Simulation summary

Calculations on trigonal In3Ag7 in P3m1 (-2.25% biaxial strain parallel to (0001), zero out-of-plane strain) with r²SCAN+rVV10 yield a DOS near EF (about ±0.2 eV) of 0.305 states/eV per atom.
Calculations on rhombohedral ordered Sc0.5Ga0.5N in R-3m with B3LYP yield a theoretical Eg^dir of 4.626 eV.
With GGA-PBE, we obtain for N-phase NbNaO3 a theoretical energy gap of 2.9 eV. As measured, NbNaO3 (Pbcm) has a band gap of 3.4 eV (photoconductivity).
Calculations on Li3SeS2 in P4/mmm with GGA-PBE yield a volume of 16 A^3/atom.
With GGA-PBE, we obtain for B1 InN a volume of 13 A^3/atom. In experiments on InN (P63mc), the volume is 15.39 Å³/atom (diffraction).
With GGA-PBEsol, we obtain for tetragonal Ga2Te5 in I4/m a lattice constant a of 7.875 Å, a c lattice constant of 6.813 Å, a crystal density of 6.110 g/cm^3 and a mean distance to the closest neighbouring atom of 2.704 Å. When it is measured, a = 7.913, c = 6.848 Å (tetragonal) and the density is 5.85 g/cm³ (tetragonal).
Calculations on tetragonal NbKO3 in P4mm (-0.75% [110] uniaxial strain) with HSE yield a theoretical energy gap of 2.9 eV.
With PBE+D3(BJ), we obtain for monoclinic MoTe2 in P2_1/m (-2.4% isotropic strain within the (001) plane) a DOS near EF (about ±0.4 eV) of 0.348 states/eV per atom, a strain energy per atom of 12.74 meV/atom and an average in-plane stress (tensile positive) of -3.210 GPa.
With GGA-PBEsol, we obtain for orthorhombic ordered Ga0.75Al0.25P0.5Sb0.5 in Amm2 (remark: doubtful: the gap is so narrow that the bands may be inverted) a conduction-band effective mass of 0.06 m0.
With AM05, we obtain for Cu2O in Pn-3m (+1.2% biaxial strain in the (001) plane) a theoretical Eg^dir of 0.429 eV. Experiment gives unstrained Cu2O (Pn-3m) a band gap of 2.16 eV.
With GGA-PBE, we obtain for orthorhombic Ti3SrBa2O9 in Pmm2 (+1% [010] uniaxial strain) a longest Ba–X distance (X = first-shell neighbor) of 2.981 Å and an avg. transverse strain εT of -0.418 %.
With GGA-PBE, we obtain for orthorhombic PbSn2In3La2 in Pmmm a theoretical energy gap of 0.0 eV.